| formula | symmetry | theory | result | expt. |
|---|---|---|---|---|
| ordered In0.125Al0.875N | Pm | PET-OMat-S (machine-learned potential) | cell volume per atom 11 Å3/atom | - |
| Sn3PO4F3 | R3 | DFT (PBE) | theoretical bandgap 3.9 eV | band gap = 4.31 eV (powder, 295 K, diffuse reflectance) |